{"formula": "Tl2NiMnCl6", "sg": "P4/mbm", "xc": "r2SCAN+U", "highest magnetic moment on any atom [μ_B]": 4.44, "net magnetization [T]": 0.00, "ferromagnetic stabilization energy relative to the lowest competing magnetic order [meV per magnetic atom]": -85}
{"formula": "BeMnO2", "sg": "Pna2_1", "xc": "DFT (r2SCAN)", "highest magnetic moment on any atom [μ_B]": 3.90, "net magnetization [T]": 0.00, "ferromagnetic stabilization energy relative to the lowest competing magnetic order [meV per magnetic atom]": -223}
{"formula": "EuAuSb", "sg": "P6_3/mmc", "measured": "saturation moment per atom = 2.28 μB (single crystal, in a saturating field, along c, Isothermal magnetization at 2 K)", "xc": "DFT-PBE", "highest magnetic moment on any atom [μ_B]": 6.86, "net magnetization [T]": 1.00, "absolute value of the spin polarization at E_F [%]": 88, "ferromagnetic stabilization energy relative to the lowest competing magnetic order [meV per magnetic atom]": 7}
{"formula": "Sm3MnPO3Te", "sg": "P4/nmm", "xc": "DFT (r2SCAN)", "remark": "4f moments left out", "highest magnetic moment on any atom [μ_B]": 3.65, "net magnetization [T]": 0.00, "ferromagnetic stabilization energy relative to the lowest competing magnetic order [meV per magnetic atom]": -499}